Simulation summary

1. Ir4Ni (R-3m), -3% biaxial strain in the (0001) plane: r2SCAN softest optical mode frequency at q = 0 (negative if unstable) 67.22 1/cm
2. 3R-tungsten disulfide (R3m), +1.2% biaxial strain in the (0001) plane: HLE16 calculated minimum vertical band gap 1.569 eV; vs measured: unstrained WS2 (3R, R3m): smallest direct gap = 2.06 eV (77 K, A exciton transition energy, exciton binding not added)
3. Mo$_4$Ti$_2$Nb$_3$ (P$\bar{3}$m1), on the lattice of Nb3W2Mo4: HSE06 (remark: doubtful) density of electronic states g(E) within roughly 0.2 eV on either side of the Fermi level 0.864 states/eV per atom
4. MnGa$_2$Se$_4$ (manganese gallium selenide) (I$\bar{4}$), -3.6% biaxial strain in the (001) plane: HSE06 lattice strain perpendicular to the (001) planes 3.725 %
5. Sn$_2$AgNi$_5$ (Amm2): r2SCAN electron-phonon mass enhancement parameter λ 0.190, electron mean free path at room temperature 10.16 nm
6. GaN (gallium nitride), +2.25% shear strain between [1-100] and [11-20]: LDA softest optical mode frequency at q = 0 (negative if unstable) 135.9 1/cm
7. BeMg$_3$STe$_3$ (R3m): PET-OMat-S (machine-learned potential) softest optical mode frequency at q = 0 (negative if unstable) 57.47 1/cm
8. Sn$_2$ZnMgAs$_4$ (I$\bar{4}$), +1% biaxial strain in the (100) plane: PET-OMat-S (machine-learned potential) (remark: without LO-TO splitting) highest phonon wavenumber at q = 0 (without LO–TO splitting) 285 1/cm
9. AuKS (Cmcm): HSE06 calculated minimum vertical band gap 3.169 eV
10. LaGeN$_2$F (Cmcm): DD-RSH-CAM+SOC calculated energy gap 3.35 eV
11. InSnCu4 (F-43m): MACE-MPA-0 (machine-learned potential) softest optical mode frequency at q = 0 (negative if unstable) 64.15 1/cm
12. HfBa$_2$OS$_3$ (Immm): MACE-MPA-0 (machine-learned potential) bulk modulus B 60 GPa
13. CdZn$_3$MgTe$_5$ (P1): LDA (remark: doubtful: it includes the strain energy of another functional's geometry) energy relative to the composition-weighted average of MgZn$_4$Te$_5$ and MgCd$_4$Te$_5$ in their I$\bar{4}$ forms 1.397 meV/atom
14. Cd$_5$S$_4$Se (I$\bar{4}$): r2SCAN hole effective mass (harmonic mean over directions) 0.328 m_e
15. CuAuAgSbTe$_4$ (P222): PET-MAD-S 1.6 (machine-learned potential) (remark: without LO-TO splitting) highest phonon wavenumber at q = 0 (without LO–TO splitting) 158 1/cm
16. Ag$_2$CaGeS$_4$ (I222): LDA formation energy -0.80 eV/atom
17. AuV (Pmma): vdW-DF V/N 16.3 Å^3/atom
18. scheelite-type calcium tungstate, +1% uniaxial strain along [001]: r2SCAN average lateral strain -0.210 %
19. NbGe2 (I4/mmm), on the lattice of VGe2: r2SCAN (remark: without LO-TO splitting) highest phonon wavenumber at q = 0 (without LO–TO splitting) 258 1/cm
20. L10 CuPd: PET-OMAD-S (machine-learned potential) formation energy -0.11 eV/atom; vs measured: CuPd (Pm-3m): formation enthalpy = -25.3 kJ/mol, or -0.131 eV/atom
21. Cu3Au-type Ir$_3$Ti, +2% biaxial strain in the (001) plane, other dimensions held: PBEsol (remark: without LO-TO splitting) highest phonon wavenumber at q = 0 (without LO–TO splitting) 195 1/cm
22. TiV2C2 (R-3m): optB88-vdW calculated energy gap 0.00 eV
23. V$_4$NbTi (F$\bar{4}$3m): HSE12s density of electronic states g(E) within roughly 0.2 eV on either side of the Fermi level 1.645 states/eV per atom
24. Sn$_2$Co$_2$LaB (P4/mmm): PET-OMat-S (machine-learned potential) formation energy -0.28 eV/atom